Simulation summary

With EAM (force field), we obtain for Ta2Mo3Co3 (space group Amm2) (at 3 GPa) a volume per atom of 14 Å³/atom.
Calculations on LaTiO3 (space group R-3c) with SevenNet-l3i5 (machine-learned potential) yield a volume per atom of 12 Å³/atom. As measured, LaTiO3 (Pm-3m) has a volume of 12.05 Å³/atom (diffraction).